CuPN2 (space group I-42d, no. 122) by GW (G0W0 from HSE06) → theoretical E_g (direct) 3.611 eV
Rb2AuAs (space group Cmcm, no. 63), on the lattice of Cs2AuAs by evGW0@r2SCAN → theoretical E_g (direct) 1.687 eV
Hf2TiGeO8 (space group C222) by GW (G0W0 from PBEsol) → theoretical E_g (direct) 5.111 eV
cubic perovskite barium zirconium oxide by PBEsol → theoretical E_g (direct) 3.350 eV [measured: smallest direct gap 4.86 eV (cubic perovskite, UV-visible transmittance)]
barium zirconium selenide (space group Pm-3m, no. 221) by HSE06 → theoretical E_g (direct) 1.162 eV
ThOsH6 (space group R-3m) by r²SCAN → theoretical E_g (direct) 2.886 eV
AgInSnTe4 (space group I-4, no. 82) by DD-r2SCANH → theoretical E_g (direct) 1.381 eV
CdZn2Se3 (space group P3m1, no. 156), at 1.5 GPa by QSGW → theoretical E_g (direct) 2.528 eV